DFT results

tetragonal LuTaO4 [P-4m2] by GW (G₀W₀@PBE) (remark: doubtful) -> calculated band gap 2.31 eV
Ag4In [P-6m2], +1.2% biaxial strain in the (0001) plane by PBEsol -> volume 18.2 Å³/atom
Be3MnAu3Hg [R3] by PBE -> density of states within about 0.4 eV of the Fermi level 0.304 states/eV per atom, largest spin moment on one atom 3.749 μB
rhombohedral HfSn3O8 [R-3m] by HSE06@PBE -> calculated band gap 3.50 eV
hexagonal SrHfZn6Ge3 [P-6] by PET-OMat-S (machine-learned potential) -> elastic constant C44 34.84 GPa
Ni by LDA -> density of states within about 0.2 eV of the Fermi level 1.683 states/eV per atom, mean Fermi velocity 2.818 10⁵ m/s, spin polarisation near the Fermi level -78.92 %, largest spin moment on one atom 0.630 μB [measured: ordered moment 0.6 μB (for Ni, reduced to saturation at 0 K)]
hexagonal Cs2ThF6 [P-62m] by SevenNet-0 (machine-learned potential) -> bulk modulus 40 GPa
InGaSeTe [P3m1], +1.5% shear strain between [0001] and [11-20] by PBE+D3(BJ) -> mean distance to the nearest neighbour 2.642 Å, shortest distance from Te to its first shell of neighbours 2.675 Å, longest distance from Te to its first shell of neighbours 2.805 Å
wurtzite GaSb, biaxially strained by +1% in the (0001) plane by PET-OMAD-S+D3(BJ) (machine-learned potential) -> volume 27.9 Å³/atom
tetragonal ordered Ta0.5Nb0.5Te4 [P422] by PET-OMat-S (machine-learned potential) -> elastic constant C44 8.73 GPa
tetragonal Sr2ScTaO6 [P4/mmm] by r2SCAN -> lattice constant a 4.045 Å, lattice constant c 8.174 Å, density 6.173 g/cm³, mean distance to the nearest neighbour 2.136 Å
monoclinic LaScO3 [C2/m], biaxially strained by -1% in the (100) plane by rSCAN -> calculated smallest direct gap 3.598 eV [measured: unstrained LaScO3 (Pnma): band gap 6.0 eV (onset of optical conductivity)]
tetragonal MnO2 [P42/mnm], in the unit cell of PtO2 by PBEsol -> magnetic moment 1.00 μB/atom
hexagonal CrWN2 [P63/mmc] by r2SCAN (remark: doubtful) -> density of states within about 0.2 eV of the Fermi level 0.548 states/eV per atom
monoclinic Ti3Si3C5 [Cm] by PBEsol -> mean distance from the Ti site to its 9 nearest neighbours 2.438 Å
rutile SnO2 [P42/mnm], biaxially strained by -0.8% in the (001) plane by PBE+D3(BJ) -> hole mass (harmonic mean over directions) 1.425 m_e, energy relative to the unstrained cell 1.588 meV/atom, mean in-plane stress, positive in tension -2.293 GPa